Calculated properties

According to PBEsol on HSE06 bands+SOC, BeZnS2 (P3m1) has a 300 K electron mobility averaged over x, y and z of 77.39 cm2/V·s, a 300 K electron mobility parallel to the basal plane of 81.57 cm2/V·s, a c-axis electron mobility μn (300 K) of 69.04 cm2/V·s, an electron mobility parallel to the applied stress at room temperature of 69.04 cm2/V·s, a mean transverse electron mobility (⊥ to the loading axis, 300 K) of 81.57 cm2/V·s and a direction-averaged hole drift mobility at room temperature of 52.63 cm2/V·s. According to r2SCAN, WRuSi (F-43m) has a calculated energy band gap of 0.00 eV. According to PBEsol, ordered In0.5Ga0.5N (R3m) has a C33 of 318.3 GPa, a C44 of 59.15 GPa, a polycrystalline Poisson's ratio ν (Hill average) of 0.304, a Vickers hardness HV from an empirical formula of 10.58 GPa, a vL (polycrystal) of 6.138 km s⁻¹ and a polycrystalline transverse sound velocity of 3.256 km s⁻¹. At the PET-OMAD-S (machine-learned potential) level, NbCu2Al (Fm-3m) shows a vL (polycrystal) of 4.989 km s⁻¹, a polycrystalline transverse sound velocity of 1.964 km s⁻¹ and a Debye temperature ΘD from the average sound velocity of 276.4 K. According to PBEsol, A15 V3Si has an a of 4.649 Å, a ρ of 5.978 g/cm³ and a mean NN distance of 2.393 Å. As measured, V3Si (Pm-3n) has a = 4.722 Å (A15, with 0.25% Fe, Mn) and a density of 5.7 g/cm³ (298 K). According to BLYP, rock-salt ScSb (Fm-3m) (P = 1.5 GPa) has a volume of 26.3 A^3/atom. In experiments on ScSb (Fm-3m) at ambient pressure, the volume is 25.14 Å³/atom (diffraction). At the PBEsol level, perovskite KMgF3 (Pm-3m) shows a shear modulus (VRH average) of 47.95 GPa, an aggregate Young's modulus Y (VRH) of 118.5 GPa, a C11 of 142.1 GPa, a C12 of 41.03 GPa, a C44 of 46.29 GPa and a polycrystalline Poisson's ratio ν (Hill average) of 0.236. When it is measured, the shear modulus is 47 GPa (cubic perovskite), the C11 is 138.5 GPa (298 K, ultrasonic pulse superposition), the C12 is 43.6 GPa, the C44 is 50 GPa (298 K, ultrasonic pulse superposition) and the Poisson's ratio is 0.234 (cubic perovskite, 298 K, Hill average of single-crystal elastic constants, ultrasonic pulse). According to PBEsol, fluorite CdF2 (Fm-3m) (+2.4% biaxial strain in the (001) plane) has a ΔE vs. the undeformed cell of 8.173 meV atom⁻¹ and a half-trace of the in-plane stress tensor (compression negative) of 4.582 GPa.